Sc$_{2}$Ni$_{4}$AlSi$_{3}$ (No. 115) by PET-OMat-S (machine-learned potential) -> modulus of rigidity (Hill average) 51.59 GPa, Young's modulus (Voigt–Reuss–Hill average) 137.7 GPa, elastic modulus C$_{11}$ 190.4 GPa, elastic modulus C$_{12}$ 91.70 GPa, elastic modulus C$_{13}$ 124.2 GPa, elastic modulus C$_{33}$ 196.6 GPa
Sr$_{2}$CoAuIn$_{4}$ (No. 38) by MACE-MPA-0 (machine-learned potential) (remark: without LO-TO splitting) -> highest phonon wavenumber at q = 0 (without LO–TO splitting) 141 cm-1
Ga$_{3}$Al$_{2}$N$_{3}$P$_{2}$ (No. 8) by PET-OMat-S (machine-learned potential) -> modulus of rigidity (Hill average) 76.45 GPa, Young's modulus (Voigt–Reuss–Hill average) 188.8 GPa, Poisson's ratio (Voigt–Reuss–Hill average) 0.234, Vickers hardness (empirical model) 11.54 GPa, polycrystalline longitudinal sound velocity 7.251 km s⁻¹, aggregate shear-wave velocity V$_{S}$ 4.271 km s⁻¹
CeAsSb (No. 129) by DFT (LDA) (remark: doubtful: it includes the strain energy of another functional's geometry) -> E$_{form}$ -0.94 eV/atom
cubic double perovskite strontium aluminum tantalate, [110] axis strained uniaxially by -2% by HSE06+BSE -> lowest direct exciton binding energy 0.621 eV, power reflection coefficient at 589 nm 13.85 %, real part of the complex refractive index at 589 nm 2.186
Cu$_{2}$InAlO$_{4}$ (No. 10) by DFT (r2SCAN) -> atomic volume 11.8 Å3/atom
AuSbAs (P213), at 1 GPa by TPSS -> mean density of states in a window of roughly ±0.4 eV centred on E$_{F}$ 0.400 states/eV per atom
Ti$_{4}$CoNi$_{3}$ (No. 2), ordered, space group P-1, 50% unlike pairs by vdW-DF3-opt2 -> mean density of states in a window of roughly ±0.4 eV centred on E$_{F}$ 0.847 states/eV per atom
Fe2Pd3Ni3 (Pmmm), -3% biaxial strain in the (001) plane, other dimensions held by mBEEF -> mean density of states in a window of roughly ±0.2 eV centred on E$_{F}$ 0.577 states/eV per atom, spin polarization ratio near the Fermi energy -55.58 %, maximum local spin moment 3.280 Bohr magnetons
MnSnS$_{3}$ (No. 11), AFM stacking of FM (010) layers by hybrid DFT (HSE06) (remark: doubtful: it includes the strain energy of another functional's geometry) -> E − E$_{FM}$ (FM-initialized reference) -13.37 meV per Mn atom
CeCu2Si2 (I4/mmm), at 8 GPa by DFT (r2SCAN) (remark: without LO-TO splitting) -> highest phonon wavenumber at q = 0 (without LO–TO splitting) 472 cm-1
TaNbV2Cr2 (Imm2) by LAK (remark: doubtful: it includes the strain energy of another functional's geometry) -> E$_{form}$ 0.06 eV/atom
Nb$_{5}$WCo$_{4}$ (No. 123), [001] axis strained uniaxially by +0.75% by DFT-PBEsol -> mean density of states in a window of roughly ±0.2 eV centred on E$_{F}$ 1.143 states/eV per atom, energy relative to the unstrained structure 0.674 meV per atom, uniaxial normal stress (compression negative) 1.847 GPa
InGaWO$_{6}$ (No. 163) by hybrid DFT (HSE06) -> calculated bandgap 4.12 eV
Ba$_{3}$Sn$_{2}$Ge$_{2}$ (No. 71) by DFT (r2SCAN) -> atomic volume 34.5 Å3/atom
MnP$_{2}$Se$_{2}$ (No. 164) by DFT (LDA) -> mean density of states in a window of roughly ±0.2 eV centred on E$_{F}$ 0.625 states/eV per atom, maximum local spin moment 2.061 Bohr magnetons, magnetocrystalline anisotropy energy E$_{MCA}$ (positive favors an easy axis) -0.099 meV per atom, magnetocrystalline anisotropy energy density (positive for an easy axis) -0.808 MJ/m³, orbital magnetic moment of the most magnetic element 0.020 Bohr magnetons
CoNiGa$_{2}$ (No. 123), ordered, space group P4/mmm, 11% unlike pairs by hybrid DFT (HSE06) (remark: doubtful: it includes the strain energy of another functional's geometry) -> E$_{form}$ -0.31 eV/atom
Sc$_{2}$S (No. 186), pressurized to 3 GPa by MACE-MPA-0 (machine-learned potential) -> atomic volume 20.0 Å3/atom
CsKNa2Zn4P4 (I4mm) by DFT-PBEsol (remark: doubtful) -> hole conductivity effective mass (directional harmonic mean) 0.463 m0
GaSb (gallium antimonide) (No. 63) by PET-MAD-S 1.6 (machine-learned potential) -> Debye temperature Θ$_{D}$ from the average sound velocity 211.0 K [experiment: GaSb (sphalerite, F-43m): Debye temperature = 265.5 K (from elastic constants, from elastic moduli, at 0 K)]
SrZn$_{2}$Sb$_{2}$ (No. 164), [1-100] axis strained uniaxially by +2.4% by DFT-PBEsol -> atomic volume 26.8 Å3/atom [experiment: unstrained SrZn2Sb2 (P-3m1): volume = 27.06 Å³/atom (diffraction)]
C$_{11}$H$_{7}$AuIN (No. 2), pressurized to 8 GPa by HSE06+D3(BJ) -> calculated bandgap 2.63 eV
Sc3GaAl3N7 (R3m), +2% uniaxial strain along [1-100] by PET-MAD-S 1.6 (machine-learned potential) -> atomic volume 9.8 Å3/atom
Na$_{2}$ScH$_{5}$ (No. 123) by AM05 -> atomic volume 16.2 Å3/atom